Computed values

Q: What does DFT-r2SCAN give for Al5As2Sb3 (R-3m) (-3% biaxial strain in the (11-20) plane, other dimensions held)?
A: The calculated band-gap energy is 0.0 eV.

Task: estimate the HISS result for InCoMn$_{2}$ (F$\bar{4}$3m) (remark: not the ground state).
Answer: calculated band-gap energy 0.0 eV

Q: What does HSE12s give for ZnLaPtAu (R3m)?
A: The calculated band-gap energy is 0.0 eV.

Task: estimate the DFT-HSE06 result for Mo$_{5}$Ta$_{3}$ (Cmmm).
Answer: calculated band-gap energy 0.0 eV

Task: estimate the DFT-r2SCAN result for Mg2Ge3O8 (C2/m).
Answer: calculated band-gap energy 4.2 eV

Q: What does BEEF-vdW give for rocksaline MoMgN$_{2}$?
A: The calculated band-gap energy is 0.8 eV.

Task: estimate the DFT-r2SCAN result for Ga$_{2}$Ti$_{4}$VTa (I4/mmm) ((001) plane strained biaxially by +2%, remaining dimensions unchanged).
Answer: calculated band-gap energy 0.0 eV

Q: What does HISS give for AgSrSi$_{3}$ (Fmm2)?
A: The calculated band-gap energy is 0.0 eV.

Q: What does DFT-HSE06 give for GaAgSi$_{5}$ (P4/mmm) (fixed AgGaAl$_{5}$ cell)?
A: The calculated band-gap energy is 0.0 eV.

Task: estimate the HISS result for HfMoGe (Pnma) (+4.5% biaxial strain in the (100) plane, other dimensions held).
Answer: calculated band-gap energy 0.0 eV

Q: What does r2SCAN+rVV10+SOC give for In$_{4}$AuPtSc$_{6}$ (I4/mmm)?
A: The calculated band-gap energy is 0.0 eV.

Q: What does DFT (LDA) give for LiScBaSSe$_{2}$ (Cmcm) ((100) plane strained biaxially by +1%)?
A: The calculated band-gap energy is 1.1 eV.

Q: What does AM05 give for La$_{2}$O$_{2}$Se (I4/mmm)?
A: The calculated band-gap energy is 2.4 eV.

Task: estimate the TASK result for 3R-In$_{2}$ZnS$_{4}$ ((0001) plane strained biaxially by +1.5%, remaining dimensions unchanged).
Answer: calculated band-gap energy 1.0 eV
Experiment gives unstrained In2ZnS4 (R3m) a band gap of 2.99 eV (single crystal, 91 K, optical absorption).

Task: estimate the DFT-HSE06 result for Ga$_{3}$BNAs$_{3}$ (Cm).
Answer: calculated band-gap energy 0.0 eV

Task: estimate the r2SCAN0 result for monoclinic FrRb₂I₂Br (Cm).
Answer: calculated band-gap energy 5.6 eV

Task: estimate the r2SCAN+SOC result for SrBa$_{3}$O$_{4}$ (Pm$\bar{3}$m) (applied [110]–[001] shear of +3%).
Answer: calculated band-gap energy 2.4 eV

Task: estimate the DFT-PBEsol result for Au$_{2}$Ag$_{4}$Y$_{4}$CaSr (Imm2).
Answer: calculated band-gap energy 0.0 eV

Task: estimate the HLE17 result for CuC2N3 (Cmcm) (+2% biaxial strain in the (010) plane, other dimensions held).
Answer: calculated band-gap energy 3.7 eV

Q: What does DFT-PBEsol give for Al3BP4 (Pmm2)?
A: The calculated band-gap energy is 0.8 eV.

Task: estimate the DFT-HSE06 result for Sr$_{2}$Li$_{2}$PSb (P$\bar{6}$m2) (fixed Li$_{2}$Sr$_{2}$PAs cell).
Answer: calculated band-gap energy 1.4 eV

Task: estimate the DFT-HSE06 result for Ag$_{5}$Fe$_{4}$ (I4/mmm) (remark: doubtful: it relaxed to a cell whose proportions differ from the given one's by over 8%).
Answer: calculated band-gap energy 0.0 eV

Q: What does DFT-HSE06 give for BeTe (F-43m) (+2.25% shear strain between [110] and [001])?
A: The calculated band-gap energy is 2.6 eV.
As measured, unstrained BeTe (F-43m) has a band gap of 2.8 eV.

Task: estimate the WC result for RhKF$_{6}$ (R$\bar{3}$) (external pressure of 10 GPa).
Answer: calculated band-gap energy 0.0 eV